Calculated properties

* YbFe2Ge2 in I4/mmm, spins ferromagnetic: r2SCAN-L (remark: doubtful) volume 16.2 Å³/atom
* intermetallic NbAuGa in P-6m2, #187: PBEsol elastic constant C33 248.3 GPa, elastic constant C44 84.72 GPa, highest zone-centre vibration of the computed cell 232.8 cm⁻¹, Poisson's ratio (Hill average) 0.321, longitudinal speed of sound in a polycrystal 4.752 km/s, transverse speed of sound in a polycrystal 2.442 km/s
* Cs2Sr2AsSb in P4mm: HSE06 calculated band gap 1.89 eV
* TaW3Se8 in P-6m2, -0.8% biaxial strain in the (0001) plane: r2SCAN+rVV10 volume 20.9 Å³/atom
* In4P3Bi in I-42m: PBEsol bulk modulus 56 GPa
* lanthanum indium tungsten oxide LaInWO6 in P312, #149: PET-OMat-S (machine-learned potential) (remark: without LO-TO splitting) highest zone-center phonon 745 cm-1
* strontium vanadium nitride Sr3VN3 in Cmcm, #63: PBEsol+DMFT calculated band gap 0.81 eV
* Sr2Ag2CoO2Se2 in I4/mmm, #139: PBEsol+DMFT largest lasting moment of a d shell in the paramagnet 2.846 μB, largest instantaneous moment of a d shell 2.885 μB
* Sr3TeS6 in C2/m, #12: PBEsol volume 26.1 Å³/atom
* LuHOSe in P21/m, #11: SevenNet-0 (machine-learned potential) shear modulus (Hill average) 29.04 GPa, Young's modulus (Hill average) 77.66 GPa, Poisson's ratio (Hill average) 0.337, longitudinal speed of sound in a polycrystal 4.088 km/s, transverse speed of sound in a polycrystal 2.026 km/s, elastic Debye temperature 269.2 K
* lanthanum nickel copper silicide La2NiCuSi4 in Amm2, #38: MACE-MPA-0 (machine-learned potential) bulk modulus 91 GPa
* LuAsO3 in R3m, #160: PBEsol shear modulus (Hill average) 24.47 GPa, Young's modulus (Hill average) 66.59 GPa, elastic constant C11 157.7 GPa, elastic constant C12 99.66 GPa, elastic constant C13 53.55 GPa
* 2H β-CuCNS, [0001], [11-20] shear strain component = +1.12%: SevenNet-l3i5 (machine-learned potential) energy relative to the unstrained cell 0.047 meV/atom, shear stress 0.078 GPa
* copper bismuth aluminum selenide Cu2BiAlSe4 in I-42m, #121: PBEsol onset of strong absorption (10 per μm) 1.445 eV, reflectance at 589 nm 38.01 %, refractive index at 589 nm 3.581, extinction coefficient at 589 nm 1.456, refractive index at 193 nm 1.697, extinction coefficient at 193 nm 1.980
* titanium selenide Ti2Se3 in R-3m, #166: r2SCAN density of states within about 0.2 eV of the Fermi level 0.832 states/eV per atom
* Ta8GaP3 in P422: PBEsol formation energy -0.60 eV/atom
* Ag5Te2Se in C2/c, #15, (001) in-plane biaxial strain of -1.2%: PBEsol (remark: doubtful: the average over energy may be far from the value at the Fermi level itself, and can even change the other way) density of states within about 0.4 eV of the Fermi level 0.331 states/eV per atom
* ordered Hg0.4Cd0.6Se in R3m, #160: Stillinger-Weber (force field) volume 27.9 Å³/atom
* C48H26N20 in P-1, #2: HISS (remark: doubtful: the gap is so narrow that the bands may be crossed or inverted) calculated smallest direct gap 0.172 eV
* iridium germanide IrGe in Pnma, #62, pressurized to 12 GPa: PBEsol volume 14.6 Å³/atom [expt.: IrGe (Pnma) at ambient pressure: volume 15.37 Å³/atom (diffraction)]
* europium cobalt arsenide EuCo4As3 in P4/mmm, #123: MACE-MPA-0 (machine-learned potential) bulk modulus 98 GPa
* Li3N in P6/mmm, +1.2% biaxial strain in the (0001) plane: LDA mean electronic relative permittivity 5.758, long-wavelength refractive index (mean over directions) 2.400 [expt.: unstrained Li3N (P6/mmm): refractive index 2.12 (at 589 nm, only one index listed)]
* intermetallic MnPt2PdCo2 in P4mm, #99: SevenNet-l3i5 (machine-learned potential) volume 13.2 Å³/atom
* intermetallic Nb3Zr2W3 in Immm, #71, [100], [001] shear strain component = +3.6%: PBEsol calculated band gap 0.00 eV